PBEsol+D3 run on rhombohedral Sb (space group R-3m), +4.5% shear strain between [0001] and [1-100] (remark: doubtful: the k-mesh, or the interpolation on it, may be too coarse) finished: mean density of states in a window of roughly ±0.2 eV centred on E_F = 0.110 states/eV per atom
revPBE+D3(BJ) run on hcp Ag finished: minimum optical phonon frequency ω_min at the Γ point (imaginary modes negative) = 76.96 cm⁻¹
DFT (PBE) run on ZrTi3O8 (space group Pm) (remark: doubtful: it includes the strain energy of another functional's geometry) finished: ΔE_f = -3.09 eV/atom
GLLB-SC run on 3R-MoSe2 (space group R3m), -3% biaxial strain in the (0001) plane, other dimensions held finished: calculated lowest direct band-gap energy E_dir = 1.887 eV [experiment: unstrained MoSe2 (P63/mmc): smallest direct gap 1.54 eV (spectroscopic ellipsometry)]
DFT (PBE) run on gallium nitride GaN, (0001) biaxial strain, ε = +3% finished: minimum optical phonon frequency ω_min at the Γ point (imaginary modes negative) = 136.8 cm⁻¹, direction-averaged optical dielectric constant = 6.385, orientationally averaged refractive index in the long-wavelength limit = 2.527 [experiment: unstrained GaN (P63mc): refractive index 2.29 (300 K, infrared); unstrained GaN (wurtzite, P63mc): electronic permittivity 5.35 (high-frequency)]
RPBE run on zinc-blende GaBi (space group F-43m), -2% biaxial strain in the (110) plane finished: calculated bandgap = 0.00 eV
PET-OMat-S (machine-learned potential) run on orthorhombic Ag2PbGeTe4 (space group Ama2, No. 40), (001) biaxial strain, ε = -1.6% finished: V/N = 32.1 Å³/atom
DFT (PBEsol) run on orthorhombic lead yttrium tantalum fluoride Pb2YTaF12 (space group C222, No. 21) finished: ΔE_f = -3.14 eV/atom
DFT (PBEsol) run on orthorhombic ordered Si0.25Ge0.75O2 (space group Immm, No. 71), at a pressure of 1.5 GPa finished: electron band mass = 0.29 m₀
GFN1-xTB (tight binding) run on Pt, at a pressure of 15 GPa finished: V/N = 16.2 Å³/atom [experiment: Pt (Fm-3m) at ambient pressure: volume 15.09 Å³/atom (diffraction)]
DFT (PBE) run on Pb4SeTe3 (space group P4/mmm) finished: C44 = 15.33 GPa, Hill-averaged Poisson ratio = 0.242, polycrystalline longitudinal elastic wave velocity v_l = 3.111 km/s, aggregate shear-wave velocity V_S = 1.816 km/s, Debye temperature derived from elastic moduli = 184.3 K
PW91 run on Zr2Mo2Te3Se5, sheet (remark: doubtful) finished: E_vac − E_F = 5.03 eV
DFT (PBE) run on orthorhombic strontium lead oxide SrPbO3 (space group Cmcm, No. 63) finished: V/N = 15.1 Å³/atom [experiment: SrPbO3 (Pnma): volume 14.54 Å³/atom (diffraction)]
DFT (PBE) run on rhombohedral ordered Si0.5Ge0.5 (space group R3m, No. 160) finished: minimum optical phonon frequency ω_min at the Γ point (imaginary modes negative) = 87.12 cm⁻¹
SCAN run on cubic perovskite PbHfO3 finished: V/N = 13.8 Å³/atom [experiment: PbHfO3 (Pbam): volume 14.12 Å³/atom (diffraction)]
PET-OMat-S (machine-learned potential) run on Pb6S3Se2Te (space group P2/m), -2% uniaxial strain along [100] finished: V/N = 29.3 Å³/atom
DFT (PBEsol) run on rhombohedral barium zirconium titanium oxide Ba2Zr2Ti3O12 (space group R-3, No. 148), uniaxial strain ∥ [11-20]: +4.5% finished: V/N = 12.8 Å³/atom
DFT (PBE) run on rhombohedral Ni-Ag-Al compound NiAgAl2 (space group R3m, No. 160), (0001) biaxial strain, ε = +3% finished: V/N = 15.7 Å³/atom
SevenNet-0 (machine-learned potential) run on rhombohedral indium gallium aluminum antimonide InGa2AlSb4 (space group R3m, No. 160), uniaxial strain ∥ [0001]: +1.5% finished: E(ε) − E(0) = 0.981 meV per atom, uniaxial stress (+ tensile, − compressive) = 0.660 GPa
HSEsol run on tetragonal lead zinc selenide PbZnSe2 (space group I4/mcm, No. 140) (remark: doubtful: the step to a band edge, which was taken from another method's bands, may not hold here) finished: calculated bandgap = 0.00 eV
DFT (PBEsol) run on tetragonal scandium gallium aluminum nitride ScGaAlN3 (space group I4mm, No. 107) finished: volumetric mass density = 5.222 g cm⁻³, mean distance to the closest neighbouring atom = 2.030 Å, unit-cell edge length a = 3.044 Å, unit-cell edge length c = 12.61 Å, ⟨d⟩ from the Ga site to its 6 NNs = 2.138 Å
DFT (PBEsol) run on tetragonal Ti-Ru-Ir-Al compound TiRuIrAl (space group P4mm, No. 99), +3.6% (110) biaxial strain, out-of-plane dimension fixed finished: minimum optical phonon frequency ω_min at the Γ point (imaginary modes negative) = 117.2 cm⁻¹
PBE+D3 run on CsCl-type LaAg finished: mean density of states in a window of roughly ±0.2 eV centred on E_F = 1.182 states/eV per atom, average Fermi velocity = 4.356 10⁵ m/s
DFT (PBE) run on orthorhombic MgCuPCl (space group Pmm2, No. 25) finished: volumetric mass density = 2.818 g cm⁻³, mean distance to the closest neighbouring atom = 2.330 Å, unit-cell edge length a = 3.482 Å, cell length b = 4.301 Å, unit-cell edge length c = 6.071 Å, ⟨d⟩ from the Cl site to its 4 NNs = 2.600 Å
hybrid DFT (HSE06) run on rhombohedral Ag6SiMoO8 (space group R3, No. 146) finished: calculated bandgap = 2.13 eV
SevenNet-0 (machine-learned potential) run on tetragonal BaTiO3 (space group P4mm, No. 99), (100) biaxial strain, ε = +1.5% (remark: without LO-TO splitting) finished: highest phonon wavenumber at q = 0 (without LO–TO splitting) = 623 cm⁻¹ [experiment: unstrained BaTiO3 (P4mm): highest zone-centre phonon 515 cm⁻¹ (single crystal, Raman)]
DFT (PBEsol) run on WSiC2 (space group Cm), -0.8% biaxial strain in the (001) plane finished: V/N = 11.4 Å³/atom
WC run on cubic nickel vanadium antimonide Ni2VSb (space group Fm-3m, No. 225), fixed Ni2MnSb cell finished: mean density of states in a window of roughly ±0.2 eV centred on E_F = 1.080 states/eV per atom, average Fermi velocity = 2.022 10⁵ m/s, spin polarisation near the Fermi level = 58.85 %, highest spin magnetic moment among all atomic sites = 1.451 Bohr magnetons
DFT (PBE) run on trigonal HfNbCN (space group P3m1, No. 156) finished: mean density of states in a window of roughly ±0.2 eV centred on E_F = 0.172 states/eV per atom, average Fermi velocity = 4.933 10⁵ m/s
DFT (r2SCAN) run on cubic aluminum scandium oxide AlScO3 (space group Pm-3m, No. 221) finished: volumetric mass density = 4.238 g cm⁻³, mean distance to the closest neighbouring atom = 1.954 Å, unit-cell edge length a = 3.609 Å, ⟨d⟩ from the Sc site to its 12 NNs = 2.552 Å [experiment: AlScO3 (perovskite, Pnma): density 4.28 g/cm³]
PBE+U run on tetragonal potassium copper iron fluoride K4CuFeF8 (space group P4/mmm, No. 123) finished: unit-cell edge length a = 4.195 Å, unit-cell edge length c = 13.06 Å
DFT (r2SCAN) run on rhombohedral indium gallium oxide InGaO3 (space group R-3, No. 148), (0001) biaxial strain, ε = -0.5% finished: unit-cell edge length a = 5.212 Å, unit-cell edge length c = 14.20 Å, volumetric mass density = 6.933 g cm⁻³, mean distance to the closest neighbouring atom = 1.984 Å, minimum first-shell coordination distance d_min of Ga = 1.954 Å, d_max from Ga to its first coordination shell = 2.062 Å